Formula	Space group	Case	Functional	Remark	Result	observed
In₃P₂As	#25	-	GFN1-xTB (tight binding)	without LO-TO splitting	highest-frequency Γ mode without LO–TO splitting 345 1/cm	-
2H-MoTe₂	#194	at 3 GPa	rev-vdW-DF2	-	volume 24.0 Å3/atom	MoTe2 (P63/mmc) at ambient pressure: volume 24.96 Å³/atom (diffraction)
BeCd₂O₃	#44	-	HSE	-	computed Eg 1.92 eV	-
La2O3	C2/m	-	PET-OMat-S+D3(BJ) (machine-learned potential)	-	highest Gamma-point phonon wavenumber of the calculated cell 526.8 1/cm	-
Zr₄RhGa	#97	-	PET-OMat-S (machine-learned potential)	-	Voigt–Reuss–Hill shear modulus 27.72 GPa; Young's modulus (Voigt–Reuss–Hill average) 76.73 GPa; C11 148.4 GPa; C12 102.1 GPa; C13 83.59 GPa; C33 157.2 GPa	-
In₆Bi₃Te₂Se	#12	-	GAM	-	formation enthalpy 0.04 eV atom⁻¹	-
In3AlP2	Ibam	on the lattice of Na3AlP2	r2SCAN+SOC	-	computed Eg 0.00 eV	-
orthorhombic Sb₂Se₃	-	-	DFT-LDA	without LO-TO splitting	highest-frequency Γ mode without LO–TO splitting 215 1/cm	highest zone-centre phonon 213.3 cm⁻¹ (orthorhombic Pbnm, single crystal, Raman spectroscopy)
Ir3Ga	Cmmm	-	r²SCAN	-	computed Eg 0.00 eV	-
Pb₂SnSeTe₂	#44	-	DFT-LDA	-	formation enthalpy -0.36 eV atom⁻¹	-
LiLaPtSn	#216	-	rMS-RPBEl	doubtful	effective mass of electrons 0.53 m₀	-
double perovskite Sr₂AlTaO₆	-	-2.4% uniaxial strain along [001]	ωB97X	-	computed direct gap Eg,dir 10.33 eV; E_strain 5.683 meV atom⁻¹; σ (uniaxial, tension positive) -6.408 GPa	-
NaCu2PSe4	I-42m	-	r2SCAN+D3(BJ)	-	formation enthalpy -0.41 eV atom⁻¹	-
AgInTe₂	#122	at 2 GPa	HISS	-	volume 32.3 Å3/atom	AgInTe2 (I-42d) at ambient pressure: volume 33.02 Å³/atom (diffraction)
InSnSb	P3m1	-	HSE	-	volume 29.3 Å3/atom	-
ScAgSeTe	R-3m	on the lattice of YAgSeTe	GGA-PBEsol	-	computed direct gap Eg,dir 1.132 eV	-
K₂Na₂Cd₄BiAs₃	#107	-	LAK	doubtful	hole effective mass (harmonic mean over directions) 0.127 m₀	-
EuRuIrGe₂	#22	-	GGA-PBEsol	-	density of states within about 0.4 eV of the Fermi energy 1.565 states/eV per atom; spin polarization ratio near the Fermi energy 73.34 %; highest Gamma-point phonon wavenumber of the calculated cell 276.2 1/cm; highest spin moment of any atom 6.692 Bohr magnetons	-
BaSrCrTaO₆	#216	-	PBEsol+U	not the ground state	highest spin moment of any atom 2.700 Bohr magnetons	-
MgHg₃S₂Te₂	#6	+1.6% biaxial strain in the (001) plane	SevenNet-l3i5 (machine-learned potential)	-	E_strain 2.643 meV atom⁻¹; direction-averaged in-plane stress σip (positive for tension) 0.851 GPa	-
CaCo₂GeP	#107	-	r²SCAN	-	formation enthalpy -0.64 eV atom⁻¹	-
B20 FeSi	-	-	PET-MAD-S 1.6 (machine-learned potential)	-	lowest q = 0 optical phonon frequency ν_opt (minus sign if imaginary) 207.1 1/cm; isotropic average of the lattice thermal conductivity tensor at room temperature 16.65 W/(m K); average κL at room temperature (isotopically pure) 16.91 W/(m K)	thermal conductivity 10 W/(m K) (298 K)
Ta4Mo3	P6/mmm	-	SCAN+rVV10	-	density of states within about 0.2 eV of the Fermi energy 0.880 states/eV per atom	-
SrIn2	P4/nmm	-	DFT-LDA	-	density of states within about 0.2 eV of the Fermi energy 0.320 states/eV per atom	-
Cs₂POF₅	#107	-	SevenNet-l3i5 (machine-learned potential)	without LO-TO splitting	highest-frequency Γ mode without LO–TO splitting 1010 1/cm	-
MgRhGa	#189	-	HSE	-	density of states within about 0.2 eV of the Fermi energy 0.301 states/eV per atom	-
MoGaO4	I41md	-	HSE	-	highest spin moment of any atom 0.614 Bohr magnetons	-
ScAgS₂	#156	-	r²SCAN	-	formation enthalpy -1.43 eV atom⁻¹	-
Y₃Fe₂In	#123	-	DFT-LDA	-	net spin moment 0.38 μ_B/atom	-
Au₂SiSe₃	#36	-	DD-RSH-CAM	-	computed direct gap Eg,dir 2.858 eV	-
W₂V₂Si₃Ge	#6	-	r²SCAN	-	volume 14.3 Å3/atom	-
GdNbO4	I41/amd	-	GGA-PBEsol	-	net spin moment 1.17 μ_B/atom	-